First-principles data

formula & symmetry & case & functional & remark & volume [Å³ per atom] & lab value \\
\hline
PbMn$_2$S$_6$ & P$\bar{3}$1m, #162 & - & SevenNet-l3i5 (machine-learned potential) & not the ground state; doubtful: it relaxed to a cell whose proportions differ from the given one's by over 8% & 21.6 & - \\
ordered Mo$_{0.5}$W$_{0.5}$Co$_2$Ni & Cmmm, #65 & +1.2% isotropic strain within the (010) plane & EAM (force field) & doubtful: it relaxed to a cell whose proportions differ from the given one's by over 8% & 12.2 & - \\
Zr$_4$MoGa$_3$ & I4/mcm, #140 & at p = 8 GPa & PBEsol & - & 17.3 & - \\
LaSc$_3$Co$_4$Ge$_2$Si$_2$ & I4mm, #107 & -1% isotropic strain within the (001) plane & PBEsol & - & 16.2 & - \\
ordered Cd$_{0.25}$Hg$_{0.75}$S$_{0.5}$Te$_{0.5}$ & R3m, #160 & - & Stillinger-Weber (force field) & - & 29.1 & - \\
Hf$_4$Co$_2$NiIr & Pmm2, #25 & - & PBEsol & - & 15.9 & - \\
GaB$_4$As$_3$PSb & P1, #1 & at p = 3 GPa & HSE06 & - & 15.1 & - \\
CH$_7$N$_7$O$_4$ & Pc, #7 & at p = 3 GPa & HSE06+D3 & - & 8.1 & CH7N7O4 (Pc) at ambient pressure: volume = 9.59 Å³/atom (293 K, diffraction) \\
C15 UAl$_2$ & - & - & BEEF-vdW & doubtful & 19.4 & - \\
CoNi3Cu4 & P4mm & - & OFR2 & - & 10.8 & - \\
Ba$_2$Au$_4$Zn$_3$Ga & P$\bar{4}$m2, #115 & - & MACE-MPA-0 (machine-learned potential) & - & 23.5 & - \\
ordered Sn$_{0.6}$Ge$_{0.1}$Si$_{0.3}$ & R3m, #160 & +3% isotropic strain within the (0001) plane & GFN1-xTB (tight binding) & - & 30.1 & - \\